First-principles data

With r2SCAN+rVV10, we obtain for monoclinic Y₂(BF₄)F₅ (P2₁/m) a density of 3.98 g/cm³, an energy above competing phases of 81 meV/atom and a cohesive energy of 5.87 eV/atom.

Calculations on Au5SbS4 (P-1) with r2SCAN+rVV10 yield a net moment of 0.0 μB per atom.

With r2SCAN+rVV10, we obtain for Cu2SiO3(SeO3) (C2) a computed least direct gap of 1.03 eV.

With r²SCAN, we obtain for orthorhombic V₂FeIr (Pmmm) an energy of formation of -0.4 eV per atom.

With r2SCAN+U, we obtain for SrCuCrF6 (P21) a computed band gap of 0.9 eV.

Calculations on monoclinic Mn₂Fe₂OsF₁₅ (C2/c) with r2SCAN+U yield a weak magnetisation μ0M of 29.3 mT.

With r²SCAN, we obtain for InTiO (P321) a largest atomic moment of 0.90 μB, a magnetisation of 0.00 T, a size of the spin polarisation at Fermi level of 0.00 % and a lead of parallel spins over the best other order of -10 meV per magnetic atom.

Calculations on monoclinic CoNbTe₂ (P2₁/c) with r2SCAN+rVV10 yield a volume of 23 Å³ per atom. As measured, CoNbTe2 (P21/c) has a volume of 22.37 Å³/atom (298 K, diffraction).

With r²SCAN, we obtain for orthorhombic CoVWN₄ (Ima2) a volume of 11 Å³ per atom.

Calculations on triclinic SrPbLa₂Ni₂Ru₂O₁₂ (P-1) with r²SCAN yield an energy of formation of -2.1 eV per atom.

Calculations on LiAl(CO3)2·10H2O (P-1) with r2SCAN+rVV10 yield an energy of formation of -1.3 eV per atom.

With r²SCAN, we obtain for ScZrTa3C5 (R3m) an energy of formation of -0.8 eV per atom.

Calculations on hexagonal Pd₂Si (P-62m) with r²SCAN yield a shear modulus of 54 GPa and a Young's modulus of 147 GPa.

With r2SCAN+rVV10, we obtain for monoclinic La₂ZnNiS₅ (P2₁) a largest atomic moment of 1.30 μB, a magnetisation of 0.00 T and a lead of parallel spins over the best other order of -57 meV per magnetic atom.

With r2SCAN+U, we obtain for triclinic Ni₇Mn₂₃O₄₀ (P-1) a bulk modulus of 174 GPa.

With r²SCAN, we obtain for cubic Rh₂FeIn (Fm-3m) a density of 10.46 g/cm³, an energy above competing phases of 18 meV/atom, a cohesive energy of 4.84 eV/atom and a states at Fermi level of 1.02 per eV per atom.